Simulation summary

Calculations on LiSrNb2O6F in No. 119 with DFT-HSE06 yield a calculated least direct gap of 4.16 eV and a calculated band gap with spin-orbit coupling of 3.39 eV. Calculations on BaPm2PtO5 in No. 127 with DFT-HSE06 (remark: 4f levels left out) yield a calculated least direct gap of 3.98 eV, a calculated band gap with spin-orbit coupling of 3.69 eV and a calculated least direct gap with spin-orbit coupling of 3.82 eV. With DFT-HSE06, we obtain for Rb2Cr(SO4)2·6H2O in P21/c a calculated least direct gap of 3.89 eV. Calculations on MgV4O10 in No. 6 with DFT-HSE06 yield a calculated least direct gap of 2.57 eV. With DFT-HSE06, we obtain for Rb4(O2)Br3 in C2/c a calculated least direct gap of 2.81 eV. Calculations on SrTiSi2O7 in Cmcm with GW (G0W0 from r2SCAN) yield a calculated least direct gap of 7.19 eV, a quasiparticle weight at valence top of 0.79, a quasiparticle weight at conduction bottom of 0.77, a calculated band gap with spin-orbit coupling of 7.14 eV and a calculated least direct gap with spin-orbit coupling of 7.19 eV. Calculations on Sr2Ca2Bi2O in No. 139 with r2SCAN+rVV10 yield a calculated least direct gap of 1.22 eV and a calculated band gap with spin-orbit coupling of 0.58 eV. Calculations on CsUF6 (cesium hexafluorouranate(V)) in No. 148 with DFT-HSE06 yield a calculated least direct gap of 4.33 eV. Calculations on K2Fe2Cl7 in C2/m with r2SCAN+U+rVV10 yield a calculated least direct gap of 1.00 eV. With DFT-HSE06, we obtain for MgScInI6 in No. 149 a calculated least direct gap of 2.42 eV, a calculated band gap with spin-orbit coupling of 2.28 eV and a calculated least direct gap with spin-orbit coupling of 2.37 eV. With DFT-HSE06, we obtain for KRuTeO6 in No. 149 a calculated least direct gap of 2.43 eV. With DFT-r2SCAN, we obtain for Pb4VO5(BO3) in P21/c a calculated least direct gap of 3.18 eV and a calculated band gap with spin-orbit coupling of 3.06 eV. With DFT-HSE06, we obtain for YbNi2F8 in No. 5 a calculated least direct gap of 2.03 eV. With DFT-HSE06, we obtain for Tl2GaTiBr6 in No. 2 a calculated least direct gap of 2.48 eV and a calculated band gap with spin-orbit coupling of 2.40 eV. With DFT-HSE06, we obtain for Rb2NaScAt6 in No. 225 a calculated least direct gap of 2.91 eV, a calculated band gap with spin-orbit coupling of 2.38 eV and a calculated least direct gap with spin-orbit coupling of 2.38 eV. Calculations on Ca3In2Br8 in No. 12 with DFT-HSE06 yield a calculated least direct gap of 4.24 eV and a calculated band gap with spin-orbit coupling of 4.17 eV. With DFT-HSE06, we obtain for PbTi(BO3)2 in No. 148 a calculated least direct gap of 4.06 eV, a calculated band gap with spin-orbit coupling of 3.91 eV and a calculated least direct gap with spin-orbit coupling of 4.04 eV. With DFT-HSE06, we obtain for K2NpF6 in No. 71 a calculated least direct gap of 4.01 eV. With DFT-HSE06, we obtain for KAg2FeV2O8 in No. 147 a calculated least direct gap of 3.21 eV. With DFT-HSE06, we obtain for Na2IrH7 in C2/c a calculated least direct gap of 4.94 eV, a calculated band gap with spin-orbit coupling of 4.58 eV and a calculated least direct gap with spin-orbit coupling of 4.79 eV. Calculations on Na2BiPuS4 in No. 10 with DFT-HSE06 yield a calculated least direct gap of 2.29 eV. With DFT-HSE06, we obtain for K2S2O8 (potassium persulfate) in No. 2 a calculated least direct gap of 6.37 eV and a calculated band gap with spin-orbit coupling of 6.33 eV. With DFT-HSE06, we obtain for α-Zn3P2 in P42/nmc a calculated least direct gap of 1.20 eV and a calculated band gap with spin-orbit coupling of 1.19 eV. As measured, it has a band gap of 1.5 eV and a band gap of 1.51 eV (300 K). Calculations on NaBa3FeO6 in No. 167 with r2SCAN+U yield a calculated least direct gap of 1.58 eV. With DFT-HSE06, we obtain for K3PaSe8 in No. 121 a calculated least direct gap of 2.17 eV, a calculated band gap with spin-orbit coupling of 1.99 eV and a calculated least direct gap with spin-orbit coupling of 2.02 eV. With DFT-r2SCAN, we obtain for Cs2PaUO6 in No. 225 a calculated least direct gap of 1.68 eV and a calculated band gap with spin-orbit coupling of 1.29 eV. With r2SCAN+rVV10, we obtain for Cs4RbKSb2 in P-6m2 a calculated least direct gap of 0.67 eV and a calculated band gap with spin-orbit coupling of 0.42 eV. Calculations on Na3Cr2SbTe6 in C2/m with DFT-HSE06 yield a calculated least direct gap of 0.62 eV and a calculated band gap with spin-orbit coupling of 0.57 eV. With DFT-HSE06, we obtain for Sn2GeTe3 in No. 71 a calculated least direct gap of 0.23 eV, a calculated band gap with spin-orbit coupling of 0.07 eV and a calculated least direct gap with spin-orbit coupling of 0.07 eV. With DFT-HSE06, we obtain for YMnPaO6 in No. 149 a calculated least direct gap of 3.29 eV and a calculated band gap with spin-orbit coupling of 3.18 eV. With DFT-HSE06, we obtain for Al(SeO4)F in No. 15 a calculated least direct gap of 5.79 eV and a calculated band gap with spin-orbit coupling of 5.79 eV. With DFT-HSE06, we obtain for brownmillerite Ca2MnAlO5 a calculated least direct gap of 0.41 eV.